Computed values

At the TM level, FeRu$_8$Sc$_6$Sn$_3$ in P$\bar{3}$1m (distant dopant pair) shows a mean density of states in a window of roughly ±0.4 eV centred on E$_F$ of 0.639 states/eV per atom, an electron spin polarization in an energy window around E$_F$ of -9.31 %, a total spin moment per cell of 4.859 μB and a largest local magnetic moment (spin contribution) of 2.327 μB.

At the r2SCAN level, a neutral In vacancy (site 2 of 2) in In4GaAlN6 in R3 (24-atom cell) shows an average outward displacement of the defect's nearest neighbors of 0.310 Å and a displacement d$_{max}$ of the most displaced host atom of 0.371 Å.

According to HSE06, Cl substituting for O (6-fold site) in K3NO3 in I4cm (1 in 12) (remark: doubtful: it includes the strain energy of another functional's geometry) has a ΔE$_{sub}$ of -1.12 eV.

According to PBEsol, a lithium-for-zinc substitution (Li$_\text{Zn}$) (4-fold site) in Al$_4$InSr$_2$Zn$_3$ in C222 (on 1 of 9 sublattice sites) has a mean density of states in a window of roughly ±0.4 eV centred on E$_F$ of 0.330 states/eV per atom.

According to MACE-MPA-0 (machine-learned potential), a neutral tellurium vacancy defect (Vac$_\text{Te}$) (site 1 of 4) in Sb$_4$Te$_7$Y in P$\bar{3}$m1 (36-atom supercell, elemental reference states) (remark: doubtful: it includes the strain energy of another functional's geometry) has a defect formation energy of 1.25 eV.

At the LDA level, yttrium oxyorthogermanate in C2/c (remark: doubtful: it includes the strain energy of another functional's geometry) shows a ΔH$_f$ of -3.27 eV/atom.

At the r2SCAN level, a zinc-for-gallium substitution (Zn$_\text{Ga}$) (7-fold site) in Ca$_3$Ga$_8$Ni$_3$ in P$\bar{1}$ (on 1 of 16 sublattice sites) shows a ΔE$_{sub}$ of 0.36 eV.

According to MACE-MPA-0 (machine-learned potential), the (100) surface of ScRuCoP2 in I-4m2 (3.8 Å film) has a surface energy per unit area of 1.62 J m⁻².

According to r2SCAN, a cadmium-for-indium substitution (Cd$_\text{In}$) (site 2 of 4) in AsIn$_7$Sb$_6$ in I$\bar{4}$m2 (on 1 of 14 sublattice sites) has a ΔE$_{sub}$ of 0.66 eV.

According to optPBE-vdW, a neutral chlorine vacancy defect (Vac$_\text{Cl}$) in ClHOTh in R$\bar{3}$m (periodic cell with 32 atoms) has a total spin moment per cell of 0.999 μB and a largest local magnetic moment (spin contribution) of 0.112 μB.

According to HSE12, the (110) surface of Cd2ZnSe3 in Cmc21 (12.3 Å film) has a calculated min. direct gap of 2.650 eV. In the lab, bulk Cd2ZnSe3 (alloy, P63mc) shows a band gap of 1.99 eV (295 K, photoluminescence).

At the rVV10 level, Rh substituting for Te in hexagonal GaTe in P63/mmc (1 in 16) shows a ΔE$_{sub}$ of 1.94 eV.

At the HISS level, S$_8$TaZr$_3$ in R$\bar{3}$m shows a mean density of states in a window of roughly ±0.4 eV centred on E$_F$ of 0.274 states/eV per atom.

According to HISS, the Cu$_4$Pd$_5$W (101) surface in P4/mmm (d$_{slab}$ = 11.0 Å) has a calculated energy gap of 0.00 eV.

At the PBEsol level, a (110) thin film of PtSc$_2$Sn (ca. 9 Å thick, in the ordered crystal's own setting) shows a lattice constant a of 4.608 Å, a b-axis length of 7.445 Å, a ⟨d$_{NN}$⟩ of 2.811 Å and a geometric thickness (center to center of the outermost atoms) of 7.244 Å.

According to HSE06, Ga3P2As in Pm has a calculated max. energy gap near E$_F$ of 2.128 eV and a calculated energy separation between the highest filled and lowest empty states of 2.128 eV.